Calculated properties

* InP(110) surface, 10.5 Å thick layer: LDA valence band maximum below the vacuum level 5.36 eV; vs experiment: ionisation energy 5.69 eV ((110) face, photoelectric threshold)
* SnO in Pmn2$_{1}$, #31, nanosheet, 2-layer stack: optB88-vdW energy of cleavage 0.31 J m⁻²